Calculated properties

Formula & Symmetry & System & Theory & Remark & Result & lab value \\
\hline
cubic TiNiCoTa & F-43m & - & v2-sregTM & - & average DOS within approximately ±0.2 eV of the Fermi level 0.986 states/eV per atom; ⟨vF⟩ 2.710 10⁵ m/s; spin polarisation in the vicinity of the Fermi level 31.30 %; maximum local spin moment 1.281 μB & - \\
In8Ga2AsPSb8 & C222 & - & HSE06 & - & calculated bandgap energy 0.22 eV & - \\
trigonal Ta3ZrSi2C6 & P3m1 & - & PBEsol & - & ΔEf 0.03 eV atom⁻¹ & - \\
monoclinic B4SbAsP2 & Pm & applied [010]–[001] shear of +3% & GFN1-xTB (tight binding) & - & average electron effective mass 0.53 m_e & - \\
Ac2SiCl2 & P-3m1 & - & LDA (VWN) & - & average electron effective mass 0.28 m_e & - \\
Mo3S5Se & P3m1 & - & GFN1-xTB (tight binding) & doubtful: it relaxed to a cell whose proportions differ from the given one's by over 8% & hole effective mass mh* harmonically averaged over directions 1.037 m_e; GH 26.24 GPa; E_VRH 67.23 GPa; elastic stiffness c11 146.9 GPa; elastic stiffness c12 40.95 GPa & - \\
monoclinic C7H5ClO2 & P21 & - & rVV10 & doubtful: the cell isn't fully relaxed & hole effective mass mh* harmonically averaged over directions 2.700 m_e & - \\
monoclinic CuAg8 & C2/m & - & EAM (force field) & - & B0 109 GPa & - \\
HfNbO4 & C2/m & - & PBEsol & - & average DOS within approximately ±0.4 eV of the Fermi level 0.320 states/eV per atom & - \\
LiHF2 & R-3m & - & PBEsol & - & B0 51 GPa & - \\
trigonal In2Si7 & P-31m & - & PBEsol & - & ΔEf 0.48 eV atom⁻¹ & - \\
tetragonal Au5MgP & P4/mmm & - & SevenNet-l3i5 (machine-learned potential) & - & elastic stiffness c44 8.19 GPa; polycrystalline Poisson's ratio ν (Hill average) 0.444; polycrystalline longitudinal elastic wave velocity vl 2.991 km/s; transverse acoustic velocity vT in polycrystalline form 0.949 km/s; elastic-constant Debye temperature TD 122.1 K & - \\
Mn2Ru5RhGa4 & Cm & - & PBEsol & not the ground state & average DOS within approximately ±0.4 eV of the Fermi level 0.608 states/eV per atom; spin polarisation in the vicinity of the Fermi level 23.29 %; maximum local spin moment 2.766 μB & - \\
orthorhombic In3Zn2MgBa6 & Immm & - & PET-OMat-S (machine-learned potential) & without LO-TO splitting & top zone-centre optical mode 139 cm⁻¹ & - \\
tetragonal CoRh2Sb & I4/mmm & - & WC & - & average DOS within approximately ±0.2 eV of the Fermi level 0.526 states/eV per atom; ⟨vF⟩ 3.934 10⁵ m/s; spin polarisation in the vicinity of the Fermi level -18.39 %; maximum local spin moment 1.570 μB; MAE (positive for easy axis) 0.139 meV/atom; E_MCA/V (easy axis positive) 1.552 MJ/m³ & ordered moment 2.24 μB (tetragonal D022 Heusler, single crystal, for Co, 10 K, single-crystal neutron diffraction) \\
Heusler SnCo2Hf & Fm-3m & - & MS-B86bl & - & net magnetic moment μ 0.50 Bohr magnetons per atom & saturation moment per atom 0.5025 μB (polycrystal, SQUID magnetometry) \\